Computed values

compound, symmetry, case, functional, remark, calculated bandgap energy [eV], expt.
monoclinic TaTi2S2Se4, Cm, -, PBEsol, -, 0.00, -
tetragonal TiMn5Ge2, P-4m2, P = 12 GPa, PBEsol, -, 0.00, -
tetragonal Sr2OTe, P4/nmm, -, LDA, -, 1.76, -
tetragonal Tl2VSCl5, I4mm, -, DD-RSH-CAM, -, 2.97, -
trigonal SrScNi2Ga2, P-3m1, -, HSE06, -, 0.00, -
Pb2AlNbO6, Fm-3m, +1.2% uniaxial strain along [110], LDA, -, 2.44, -
CsY2TlTe4, P-6m2, "+2.4% biaxial strain in the (0001) plane, other dimensions held", HSE12, -, 2.06, -
monoclinic Pd2CoSn4, C2/m, "(001) in-plane biaxial strain of +3%, no out-of-plane cell relaxation", r2SCAN, -, 0.00, -
Ta3Ir4Ag, P4/mmm, -, HSE06, -, 0.00, -
hexagonal La2O3, P-3m1, -1% uniaxial strain along [11-20], WC, -, 3.73, unstrained La2O3 (P-3m1): band gap 5.34 eV (optical spectra)
orthorhombic CTe2 (carbon ditelluride), Pbcn, -, PBEsol+D3, -, 0.19, -
monoclinic NS3F, Pc, -, r2SCANh, -, 3.01, -
Sr2Pd2Al, Fdd2, -1% biaxial strain in the (001) plane, PBEsol, -, 0.00, -
Cd3HgTe4, Pc, -, MS1, -, 0.38, "Cd0.75Hg0.25Te (alloy, F-43m): optical gap 1.15 eV (film, electrodeposited as x = 0.72, annealed at 300 C with Hg loss, optical absorption)"
tetragonal Rb2TeCl4Br2, I4/mmm, uniaxial strain ∥ [110]: -0.8%, PBEsol, -, 2.04, -
hexagonal Cu6AuSn, P-6m2, -, r2SCAN, -, 0.00, -
orthorhombic SrInGaO4, Imma, -, HSE06, -, 3.36, -
rhombohedral Cs2InBiI6, R3, under +2.25% shear between [1-100] and [0001], HSE06, "doubtful: the cells may differ in a second way, such as a distortion that only some of them made, so their differences needn't come from the stated change", 0.78, -
tetragonal Mn5Ir4, I4/mmm, -, PBEsol+DMFT, not the ground state, 0.00, -
Pb3Nb2HfO9, P-3m1, -, r2SCAN, -, 0.00, -
monoclinic Zr3Ta5N6, C2/m, lattice parameters set to Ta5Nb3N6 values, HSE12+SOC, -, 0.00, -
trigonal PtNi2, P-3m1, lattice parameters set to CoNi2 values, PBEsol+DMFT, -, 0.00, -
Ti5Co6Cu, Immm, -3% uniaxial strain along [001], HSE06, -, 0.00, -
Cd2Hg3S3Se2, Imm2, -, GW (G0W0@r2SCAN), -, 0.37, -